DFT results

Task: estimate the PET-MAD-S 1.6 (machine-learned potential) result for InGa4P2Bi3 (space group Imm2).
Answer: formation energy per atom -0.1 eV/atom

Q: What does rev-vdW-DF2 give for AgTi (space group Imma)?
A: The total magnetic moment per atom is 0.2 μ_B/atom.

Task: estimate the HSEsol result for In5Au3Ag3Sn (space group P3m1).
Answer: average volume per atom 22 Å³ per atom

Task: estimate the r2SCAN-L result for Co5W4Nb (space group P4/mmm).
Answer: formation energy per atom 0.3 eV/atom

Q: What does rSCAN give for Sn2RbAgO3 (space group R-3m)?
A: The theoretical direct gap Eg,dir is 0.959 eV.

Q: What does HSE06+BSE give for CdH12TeO9 (space group R3) (at 1.5 GPa)?
A: The binding energy of the lowest zero-momentum exciton is 1.705 eV, the energy of the first bright exciton is 4.330 eV and the RI at 589 nm (incl. excitons) is 1.737.

Q: What does r²SCAN give for MoW2 (space group Cmcm) (+0.8% biaxial strain in the (001) plane)?
A: The theoretical VBM–CBM gap is 0.0 eV.

Q: What does rigid-ion Morse (force field) give for layered LiCrO2 (space group R-3m) (-0.8% uniaxial strain along [0001]) (remark: not the ground state)?
A: The strain energy Es is 0.297 meV/atom and the σ (uniaxial, tension positive) is -1.351 GPa.

Task: estimate the HSE06 result for Si3GeC4 (space group Cm) (Cm order with 33% unlike pairs).
Answer: E − E(Cm order, 42% unlike pairs) -0.859 meV/atom

Task: estimate the TM result for Ni4Ta3 (space group I4/mmm).
Answer: density of electronic states g(E) within roughly 0.2 eV on either side of the Fermi level 0.503 states/eV per atom

Q: What does HSE06 give for Mn2KF7 (space group Cmmm)?
A: The total magnetic moment per atom is 0.8 μ_B/atom.

Q: What does HSE06 give for SnSi7C2 (space group Imm2)?
A: The density of electronic states g(E) within roughly 0.2 eV on either side of the Fermi level is 0.159 states/eV per atom.

Q: What does PBEsol give for AlGaMg6 (space group P4/mmm) (remark: without LO-TO splitting)?
A: The top zone-centre optical mode is 271 cm-1.

Task: estimate the HSE06 result for HfGeO4 (space group Cmmm).
Answer: average volume per atom 11 Å³ per atom
Experimentally, HfGeO4 (I41/a) has a volume of 10.34 Å³/atom (diffraction).

Q: What does r²SCAN give for CuK2Cl3 (space group I4/mmm)?
A: The formation energy per atom is -1.5 eV/atom.

Q: What does mBJ give for Cu2MgSiTe3S (space group Pc)?
A: The median optical excitation energy is 4.773 eV.

Task: estimate the MGGAC result for Na2InBiBr6 (space group R3).
Answer: theoretical VBM–CBM gap 2.8 eV

Task: estimate the MACE-MPA-0 (machine-learned potential) result for SnHfSr3O7 (space group I4mm).
Answer: formation energy per atom -2.9 eV/atom

Task: estimate the PET-OMat-S (machine-learned potential) result for Sn2Si4C5Ge (space group Pmm2) (at 15 GPa).
Answer: average volume per atom 12 Å³ per atom

Task: estimate the LDA result for Na2LiWO3H3 (space group R3).
Answer: theoretical VBM–CBM gap 3.2 eV

Q: What does PBEsol+DMFT give for Y3Ni2CuAl3 (space group P-62m)?
A: The largest local d moment surviving at long times in the paramagnet is 0.045 μB, the largest equal-time local magnetic moment of any d shell is 1.011 μB and the quasiparticle mass enhancement 1/Z is 1.073.

Task: estimate the MACE-MPA-0 (machine-learned potential) result for Sr8AuN4 (space group R-3m).
Answer: formation energy per atom -0.6 eV/atom

Task: estimate the WC result for Sn5Si3 (space group P-4m2).
Answer: elastic stiffness constant C33 76.16 GPa, elastic stiffness constant C44 33.30 GPa, Poisson's ratio (Voigt–Reuss–Hill average) 0.298, HV (empirical estimate) 3.794 GPa, speed of sound (longitudinal, polycrystalline) 4.245 km s⁻¹ and polycrystalline transverse sound velocity 2.278 km s⁻¹

Q: What does PET-OMat-S+D3(BJ) (machine-learned potential) give for AlSCl (space group P21/m)?
A: The bulk elastic modulus is 15 GPa.

Q: What does PBEsol give for InAuNiPd (space group Pmmm)?
A: The density of electronic states g(E) within roughly 0.2 eV on either side of the Fermi level is 0.275 states/eV per atom, the polycrystalline shear modulus in the Voigt-Reuss-Hill approximation is 63.76 GPa, the Young's modulus (Voigt–Reuss–Hill average) is 169.9 GPa, the Poisson's ratio (Voigt–Reuss–Hill average) is 0.332, the speed of sound (longitudinal, polycrystalline) is 4.432 km s⁻¹ and the polycrystalline transverse sound velocity is 2.221 km s⁻¹.

Task: estimate the PBEsol result for BeCu2SiSe4 (space group Pmm2) (remark: doubtful: it relaxed to a cell whose proportions differ from the given one's by over 8%).
Answer: configurational energy (I-42m ordering taken as zero) 32.30 meV/atom

Q: What does PBEsol+D3(BJ) give for Ba2ZnO3 (space group Immm)?
A: The theoretical direct gap Eg,dir is 0.884 eV.

Task: estimate the HSE06 result for MnAs2O6 (space group P-31m).
Answer: max. atomic spin moment ms 4.631 μB

Q: What does r²SCAN give for Au4BaSb2 (space group R-3m) (on the lattice of SrAu4Sb2)?
A: The density of electronic states g(E) within roughly 0.2 eV on either side of the Fermi level is 0.222 states/eV per atom.

Q: What does r²SCAN give for Cd2AuAg7Sb (space group Cm)?
A: The density ρ is 10.57 g/cc, the average nearest-neighbour interatomic distance is 2.882 Å, the cell parameter a is 14.95 Å, the length of lattice vector b is 4.262 Å, the c is 6.672 Å and the ∠(a, c) of the conventional cell is 106.4 degrees.

Q: What does r²SCAN give for Ru2As3P (space group Pm)?
A: The formation energy per atom is -0.5 eV/atom.

Task: estimate the r2SCAN+D3(BJ) result for laitakarite (Bi4Se3) (space group R-3m) (-2% biaxial strain in the (10-10) plane).
Answer: strain energy Es 4.685 meV/atom and mean in-plane stress σ∥ (positive = tensile) -1.213 GPa